Calculated properties

Crystal  Space group  System  Method  Remark  Result  measured
MoRh  R-3m  +2% biaxial strain in the (0001) plane, other dimensions held  DFT-PBEsol  -  lowest optical phonon frequency at Γ (imaginary shown as negative) 105.4 cm^-1  -
C5Si7  P3m1  at 1.5 GPa  DFT-PBEsol  -  ΔV/V_0 -0.832 %  -
silver  Fm3̄m, #225  -  RPBE  -  average volume per atom 18.7 Å³ per atom  volume 17.05 Å³/atom (293 K, diffraction)
Al4 As2 P1 Sb1  Pm, #6  -  DFT-PBEsol  without LO-TO splitting  highest-frequency Γ mode without LO–TO splitting 415 cm^-1  -